Computed values

delta-TaN [Fm-3m] by DFT-r2SCAN -> volume 11 Å³ per atom; vs measured: TaN (P6/mmm): volume = 11.31 Å³/atom (diffraction)